{"formula": "CsCl-type MgPd", "xc": "LAK", "V/N [A^3/atom]": 16.5, "lab value": "volume = 15.78 Å³/atom (diffraction)"}
{"formula": "Ru4Co", "sg": "P-3m1, #164", "xc": "PET-OMat-S (machine-learned potential)", "remark": "without LO-TO splitting", "highest phonon wavenumber at q = 0 (without LO–TO splitting) [cm^-1]": 262}
{"formula": "SiC", "sg": "P3m1", "case": "+1% uniaxial strain along [0001]", "xc": "EDIP (force field)", "V/N [A^3/atom]": 10.4, "lab value": "unstrained SiC (R3m): volume = 10.33 Å³/atom (diffraction)"}
{"formula": "VMn2Tl", "sg": "Fm-3m", "case": "on the lattice of VMn2Al", "xc": "BLYP", "remark": "doubtful", "calculated Eg [eV]": 0.00}
{"formula": "VFeBC", "sg": "Pnma", "xc": "PBE", "net magnetization [μB per atom]": 0.00}
{"formula": "rock salt PbSe", "xc": "GW (G0W0 from PBE)", "calculated Eg [eV]": 0.78, "lab value": "band gap = 0.28 eV (300 K, direct)"}
{"formula": "rock salt ZnTe", "sg": "Fm-3m, #225", "xc": "PET-OMat-S (machine-learned potential)", "longitudinal sound speed in the polycrystalline material [km s⁻¹]": 3.743, "transverse sound velocity vt of the polycrystalline aggregate [km s⁻¹]": 2.026, "Debye temperature from elastic constants [K]": 232.8, "lab value": "ZnTe (F-43m): longitudinal speed of sound = 3.8 km/s (298 K); ZnTe (sphalerite, F-43m): Debye temperature = 226 K (0 K)"}
{"formula": "MnZnSb2O7", "sg": "C2, #5", "case": "-1.6% axial strain in the [010] direction", "xc": "SevenNet-0 (machine-learned potential)", "V/N [A^3/atom]": 14.9}
{"formula": "Pb3SiSe", "sg": "P3m1, #156", "xc": "PET-OMat-S (machine-learned potential)", "V/N [A^3/atom]": 31.0}
{"formula": "GdCo2Si2", "sg": "I4/mmm", "case": "+1.2% uniaxial strain along [001]", "xc": "PBE", "⟨ε⊥⟩ [%]": -0.324}
{"formula": "PdPt2NiSi4", "sg": "Pm, #6", "case": "under +4.5% shear between [001] and [100]", "xc": "r²SCAN+rVV10", "calculated Eg [eV]": 0.00}
{"formula": "CaTiO3", "sg": "R-3, #148", "xc": "r²SCAN", "V/N [A^3/atom]": 12.1, "lab value": "CaTiO3 (Pnma): volume = 11.17 Å³/atom (diffraction)"}
{"formula": "SnHfO4", "sg": "F-43m", "xc": "LDA", "remark": "without LO-TO splitting", "highest phonon wavenumber at q = 0 (without LO–TO splitting) [cm^-1]": 976}
{"formula": "Sn2HgSeTe2", "sg": "P-3m1, #164", "case": "(0001) in-plane biaxial strain of -1%", "xc": "revPBE", "D(E) averaged from about 0.2 eV below to about 0.2 eV above EF [states/eV per atom]": 0.404}
{"formula": "FePtNi2", "sg": "F-43m, #216", "xc": "EAM (force field)", "V/N [A^3/atom]": 11.5}
{"formula": "Cd3PAs", "sg": "Cmme, #67", "xc": "PBE", "formation energy [eV atom⁻¹]": 0.10}
{"formula": "zinc blende GaP", "xc": "r²SCAN", "compression modulus [GPa]": 90, "lab value": "bulk modulus = 88.3 GPa"}
{"formula": "Sr2HfSnO6", "sg": "C2/m", "xc": "r²SCAN", "unit-cell parameter a [Å]": 9.943, "b [Å]": 5.755, "c-axis length [Å]": 5.781, "density ρ [g/cc]": 7.008, "mean distance to the closest neighbouring atom [Å]": 2.151, "angle β between the conventional lattice vectors a and c [degrees]": 125.5}
{"formula": "Pt", "sg": "Fm-3m", "xc": "LAK", "compression modulus [GPa]": 208, "lab value": "bulk modulus = 278.3 GPa (fcc)"}
{"formula": "PtTe2", "case": "sheet", "xc": "LDA", "conduction band minimum below the vacuum level [eV]": 4.27}
{"formula": "BAlAs2", "sg": "Pmn21, #31", "xc": "HSE06@PBE", "calculated Eg [eV]": 1.17}
{"formula": "NaCaI3", "sg": "Pnma, #62", "xc": "PBEsol", "direction-averaged hole mass mh (harmonic mean) [m_0]": 1.035}
{"formula": "perite (PbBiO2Cl)", "xc": "r²SCAN+rVV10", "V/N [A^3/atom]": 19.3, "lab value": "volume = 19.49 Å³/atom (diffraction)"}
{"formula": "WSTe", "sg": "Cm", "xc": "LDA", "remark": "doubtful", "electron band mass [m_0]": 0.55}